compound, symmetry, system, theory, result, observed
Mo1 S6 W2, P3m1, +3% (0001) biaxial strain, r²SCAN+D3(BJ), length of lattice vector a 3.265 Å; c 18.26 Å; density 6.461 g cm⁻³; mean distance to the closest neighbouring atom 2.426 Å; shortest S–neighbor distance in the first coordination shell 2.424 Å; distance from S to its farthest first-shell neighbor 2.427 Å, -
C1 Na2 O3, C2/m, -1.2% (001) biaxial strain, PBE, length of lattice vector a 8.851 Å; b-axis length 5.275 Å; c 6.218 Å; density 2.479 g cm⁻³; mean distance to the closest neighbouring atom 1.683 Å; shortest Na–neighbor distance in the first coordination shell 2.305 Å, "C1 Na2 O3 (C2/m): a = 8.905, b = 5.237, c = 6.045 Å (on the paper's own axes); unstrained C1 Na2 O3 (natrite, C2/m): density = 2.54 g/cm³"
Bi1 Cl6 Cs2 Li1, Fm3̄m, at 4 GPa, PBEsol, length of lattice vector a 10.06 Å; density 4.528 g cm⁻³; mean distance to the closest neighbouring atom 2.651 Å; average Li-site bond length (6 nearest neighbors) 2.394 Å, -
Co1 Mn1 Ni3 Pd3, P4̄m2, +2% [001] uniaxial strain, PBEsol, length of lattice vector a 3.639 Å; c 7.547 Å; density 10.12 g cm⁻³; mean distance to the closest neighbouring atom 2.538 Å; shortest Co–neighbor distance in the first coordination shell 2.517 Å; distance from Co to its farthest first-shell neighbor 2.573 Å, -
OsRh3B8, Amm2, -, LDA, length of lattice vector a 4.611 Å; b-axis length 5.794 Å; c 7.975 Å; density 9.125 g cm⁻³; mean distance to the closest neighbouring atom 1.901 Å; shortest Os–neighbor distance in the first coordination shell 2.128 Å, -
Al1 C2 Ge1 Sc4, P6̄m2, -3% [0001] uniaxial strain, PBE, length of lattice vector a 3.321 Å; c 14.12 Å; density 3.737 g cm⁻³; mean distance to the closest neighbouring atom 2.454 Å; shortest Sc–neighbor distance in the first coordination shell 2.269 Å; distance from Sc to its farthest first-shell neighbor 2.272 Å, -
La2NiIn5Ga5, I-4m2, +1.6% biaxial strain in the (001) plane, PBE, length of lattice vector a 4.685 Å; c 28.77 Å; density 6.623 g cm⁻³; mean distance to the closest neighbouring atom 2.776 Å; shortest Ni–neighbor distance in the first coordination shell 2.652 Å; distance from Ni to its farthest first-shell neighbor 2.653 Å, -
O6 Si2 Sn1, C2, -, PBE, length of lattice vector a 9.363 Å; b-axis length 4.964 Å; c 5.766 Å; density 3.358 g cm⁻³; mean distance to the closest neighbouring atom 1.669 Å; cell angle beta (conventional cell) 90.74 °, -
Mg3 N8 W2 Zn3, Pm, -, PBEsol, length of lattice vector a 5.267 Å; b-axis length 6.622 Å; c 5.725 Å; density 6.226 g cm⁻³; mean distance to the closest neighbouring atom 1.938 Å; cell angle beta (conventional cell) 90.02 °, -
Ca1 Cr4 Zn8, I4/mmm, -, PBE, length of lattice vector a 9.351 Å; c 4.756 Å, -
Mg1 O2 Zn1, R3m, -, LDA, length of lattice vector a 3.195 Å; c 31.16 Å; density 4.400 g cm⁻³; mean distance to the closest neighbouring atom 1.950 Å; shortest Zn nearest-neighbor distance 1.949 Å, -
In2ScGaO6, R3, -1.6% uniaxial strain along [11-20], PBE, length of lattice vector a 5.398 Å; c 14.44 Å; density 6.092 g cm⁻³; mean distance to the closest neighbouring atom 2.040 Å; shortest Ga–neighbor distance in the first coordination shell 1.967 Å; distance from Ga to its farthest first-shell neighbor 2.143 Å, -